DFT results

When ZnTiBr6 [R-3] is calculated with PET-OMat-S (machine-learned potential), the formation energy is -1.1 eV atom⁻¹.

We ran PBE+D3(BJ) on B4NPAs2 [Pmm2] (at 4.5 GPa) and found that its cell volume per atom is 13 A^3/atom.

When Ge5Si9 [Cm] is calculated with HSE06@PBE, the computed lowest direct band-gap energy E_dir is 1.536 eV.

When ordered In0.8Ga0.2As [I-4m2] is calculated with PET-OMAD-S (machine-learned potential), the formation energy is -0.2 eV atom⁻¹.

When HgZnTe2 [R3m] is calculated with PBEsol (remark: doubtful: the gap is so narrow that the bands may be crossed or inverted), the computed band gap is 0.0 eV.

We ran PET-OMAD-S (machine-learned potential) on CuGaAl [Pmmm] and found that its formation energy is 0.0 eV atom⁻¹.

When ordered Sn0.5Ge0.5Te [P4/mmm] (+1% biaxial strain in the (001) plane) is calculated with r2SCAN, the out-of-plane strain ε⊥ for the (001) orientation is -0.015 %.

We ran r2SCAN on Li7TaAs4 [C2/c] (remark: doubtful) and found that its mh* (harmonic average over directions) is 1.313 mₑ.

We ran EAM (force field) on TaW [R-3m] and found that its cell volume per atom is 17 A^3/atom.

When NaV6O15F [Amm2] is calculated with PBE+U, the unit-cell edge length a is 3.666 Å, the cell length b is 10.13 Å and the cell parameter along the c axis is 14.25 Å.

When kotulskite (palladium monotelluride) [P6_3/mmc] is calculated with MACE-MPA-0 (machine-learned potential), the lowest Γ-point phonon frequency excluding acoustic modes (imaginary reported as negative) is 55.93 cm⁻¹.

We ran PET-MAD-S 1.6 (machine-learned potential) on Na4SSe [P4/mmm] (+1% biaxial strain in the (001) plane) and found that its strain-induced change in total energy is 0.840 meV/atom and its mean in-plane stress σ∥ (positive = tensile) is 0.545 GPa.

When a 2D sheet of carbon is calculated with PBE, the lowest Γ-point phonon frequency excluding acoustic modes (imaginary reported as negative) is 874.7 cm⁻¹.

We ran SevenNet-l3i5 (machine-learned potential) on Ba2TaSnO6 [P4/mmm] (remark: without LO-TO splitting) and found that its top zone-centre optical mode is 519 cm⁻¹.

When Sn2Si2CGe3 [Pm] is calculated with r2SCAN, the cell volume per atom is 21 A^3/atom.

When Li2SnMoO6 [R3] is calculated with AM05, the mh* (harmonic average over directions) is 1.894 mₑ.

We ran PBEsol on 2H-aluminum monophosphide and found that its unit-cell edge length a is 3.859 Å, its cell parameter along the c axis is 6.337 Å, its density is 2.355 g/cm³, its average nearest-neighbor distance is 2.365 Å, its shortest bond length from P to its first coordination sphere is 2.365 Å and its longest P–neighbour distance in the first coordination sphere is 2.375 Å. As measured, AlP (cubic, F-43m) has a density of 2.4 g/cm³ (300 K).

We ran PBEsol on ordered Sn0.2Si0.8C [P3m1] (+1.5% biaxial strain in the (0001) plane) and found that its computed band gap is 0.9 eV.

When MnFeCo3Ni3 [R-3m] (+1.6% biaxial strain in the (0001) plane, other dimensions held) is calculated with MEAM (force field), the strain-induced change in total energy is 8.008 meV/atom and the mean in-plane stress σ∥ (positive = tensile) is 6.837 GPa.

We ran PBE on barium ferroniobate [Amm2] (-1.6% biaxial strain in the (001) plane) and found that its average DOS within approximately ±0.2 eV of the Fermi level is 0.256 states/eV per atom, its electron spin polarization in an energy window around EF is -45.48 %, its maximum atom-resolved spin moment is 3.457 Bohr magnetons, its strain-induced change in total energy is 5.304 meV/atom and its mean in-plane stress σ∥ (positive = tensile) is -3.781 GPa.

When ordered CdTe0.75Se0.25 [P-43m] (+3.6% shear strain between [001] and [110]) is calculated with bond-order (force field), the strain-induced change in total energy is 2.843 meV/atom and the shear stress is 0.782 GPa.

When 1T-titanium(IV) telluride is calculated with vdW-DF2, the average DOS within approximately ±0.2 eV of the Fermi level is 0.570 states/eV per atom and the mean Fermi velocity ⟨vF⟩ is 2.464 10⁵ m/s.

We ran PBEsol on NaLiAg2In4S8 [C2] (+3% biaxial strain in the (001) plane) and found that its cell volume per atom is 25 A^3/atom.

We ran PBE on K2In2IClBr2 [P4mm] and found that its cell volume per atom is 36 A^3/atom.

We ran PET-OMat-S (machine-learned potential) on SnGe3Si2N8 [Pm] and found that its cell volume per atom is 13 A^3/atom.

We ran MS2 on Mg2LaTaO6 [R-3] (remark: doubtful) and found that its electron effective mass is 1.45 mₑ.

When Sr2Cl2BrI [R3m] is calculated with PBEsol, the electron effective mass is 0.35 mₑ.

We ran GFN1-xTB (tight binding) on a 2D sheet of niobium(IV) selenide (remark: without LO-TO splitting) and found that its top zone-centre optical mode is 266 cm⁻¹.

We ran MEAM (force field) on 27R-carborundum [R3m] (+1.5% uniaxial strain along [0001]) and found that its cell volume per atom is 10 A^3/atom. Measurements on unstrained SiC (27-layer polytype, R3m) find a volume of 10.34 Å³/atom (diffraction).

When ordered Ge0.5Si0.5O2 [Cm] (-2% biaxial strain in the (100) plane) is calculated with PBE, the unit-cell edge length a is 9.898 Å, the cell length b is 10.30 Å, the cell parameter along the c axis is 5.035 Å, the density is 2.435 g/cm³, the average nearest-neighbor distance is 1.671 Å and the shortest bond length from Si to its first coordination sphere is 1.632 Å.

When MgCdZn6S8 [P-42m] is calculated with r2SCAN, the computed lowest direct band-gap energy E_dir is 2.484 eV.

When sodium thiochromite [R-3m] (on the lattice of NaCrSe2) is calculated with LDA, the computed band gap is 0.7 eV.